Comparing methods with experiment: Debye temperature

magnesite (MgCO3) (R-3c). Calculations give 709.1 K with MACE-MPA-0 (machine-learned potential), 769.3 K with PET-OMAD-S (machine-learned potential), 766 K with r²SCAN and 743.2 K with PBEsol. Experiment gives 746.8 K (single crystal, 298 K, from elastic constants, Hill average from single-crystal elastic constants, ultrasonic pulse).

rock-salt BaO. Calculations give 292 K with PBE, 300 K with HSE06, 299.3 K with r²SCAN, 299.5 K with PBEsol, 301.1 K with PET-OMAD-S (machine-learned potential), 310.4 K with LDA, 305.6 K with PET-OMat-S+D3(BJ) (machine-learned potential) and 308.4 K with PBE+SOC. In the lab it is 370 K (rock salt, calorimetric, from very high temperature heat capacity), 320 K, 297 K (rock salt, 296 K, from elastic constants, Hill average of single-crystal constants) and 291.6 K (rock salt, 298 K, from elastic constants, Hill average of single-crystal constants).

romarchite (SnO). Calculations give 274 K with r2SCAN+rVV10. In the lab it is 204 K (crystalline, from Sn-119 recoil-free fraction, Mossbauer f-factor), 229 K (for Sn, Mössbauer Debye temperature of Sn site, Mössbauer spectroscopy) and 335 K (polycrystal, from elastic constants, ultrasonic pulse-echo speeds of sound).

LaRhGe3 (I4mm). Calculations give 316 K with r²SCAN. Experiment gives 341 K (body-centred tetragonal, non-centrosymmetric, single crystal, calorimetric, specific heat) and 296 K (tetragonal BaNiSn3-type, calorimetric, heat capacity).

perovskite KCoF3 (Pm-3m). Calculations give 449 K with r2SCAN+U. Measurements give 438.4 K (perovskite, 298 K, from elastic constants, Hill average of measured single-crystal constants, ultrasonic pulse).

omega-Zr. Calculations give 306 K with PBEsol, 320 K with r²SCAN, 312.8 K with PET-MAD-S 1.6 (machine-learned potential), 297.8 K with LDA, 147 K with CHGNet 0.3.0 (machine-learned potential), 305.1 K with PBE, 242.5 K with EAM (force field) and 306.2 K with PW91. Experiment gives 306.1 K (polycrystal, from elastic constants, from ultrasonic speeds at about 7-11 GPa).

rock-salt KCl (Fm-3m). Calculations give 228.7 K with PBE, 252.8 K with LDA, 230.8 K with PET-OMat-S (machine-learned potential), 234 K with HSE06, 232 K with optB88-vdW, 222 K with revTPSS, 234 K with PBE0 and 240.9 K with r²SCAN. Experiment gives 230 K (low-temperature value), 227 K (from elastic constants at ordinary temperatures), 235 K (limit as T approaches 0 K) and 224 K (from elastic constants).

CdO (Fm-3m). Calculations give 364 K with PBE0, 333.3 K with PBE, 354.3 K with LDA, 363 K with PBE+U, 325.7 K with SevenNet-l3i5 (machine-learned potential), 346.4 K with PBEsol, 354.3 K with LDA+U and 363 K with r²SCAN. In the lab it is 255 K (NaCl structure, diffraction, neutral-atom scattering factors, X-ray Debye-Waller factors), 415 K (cubic) and 450 K.

cubic Laves phase HfV2. Calculations give 77.1 K with PBEsol, 254 K with r²SCAN, 114 K with revPBE+D3, 359 K with PBE0, 372 K with r2SCAN0, 230 K with SCAN, 330 K with r2SCANh and 131 K with LDA. In the lab it is 187 K (Laves phase, calorimetric) and 190 K (calorimetric, low-temperature specific heat).

YB2C2 (P4/mbm). Calculations give 832.1 K with PBEsol, 832 K with PET-OMAD-S (machine-learned potential), 828.9 K with r²SCAN and 745.6 K with PET-MAD-S 1.6 (machine-learned potential). In the lab it is 680 K (polycrystal, calorimetric, T^3 term of the heat capacity).

rhombohedral Sb2Te3 (R-3m). Calculations give 204 K with LDA, 132 K with PBE0, 131 K with PBE, 180 K with rVV10, 193 K with PBEsol, 129 K with r²SCAN, 109 K with MS2 and 149 K with OFR2. In the lab it is 162 K, 160 K and 157 K.

Mo3Sb7 (Im-3m). Calculations give 296 K with PBE, 294 K with r2SCANh, 308 K with HSE06, 299 K with vdW-DF3-opt2, 313 K with LDA, 277 K with PBE0, 308 K with PBEsol and 302 K with SCAN. In the lab it is 283 K (polycrystal, calorimetric, relaxation calorimetry).

molybdite (MoO3). Calculations give 452 K with r2SCAN+rVV10. Experiment gives 340 K (calorimetric, specific heat).

rutile SnO2 (P42/mnm). Calculations give 508.6 K with PBE, 517.6 K with PBEsol, 547 K with r²SCAN, 499 K with rev-vdW-DF2, 491 K with revPBE, 557 K with r2SCANh, 552 K with HSE06 and 515 K with LDA. Measurements give 570 K, 563 K (rutile), 554.8 K (rutile, 298 K, from elastic constants, Hill average of measured single-crystal constants) and 555 K (single crystal, from elastic constants, from ultrasonic elastic constants).

tiemannite (HgSe). Calculations give 148 K with LDA, 156 K with HSE06, 139 K with MS2, 148 K with r2SCANh, 156 K with PBE0, 143.6 K with r²SCAN, 132 K with vdW-DF3-opt2 and 146.6 K with PBEsol. In the lab it is 151 K.

C15 ZrCo2. Calculations give 467.2 K with PBEsol, 322.5 K with MACE-MPA-0 (machine-learned potential), 418 K with r²SCAN and 384.7 K with EAM (force field). Measurements give 420 K (from elastic constants).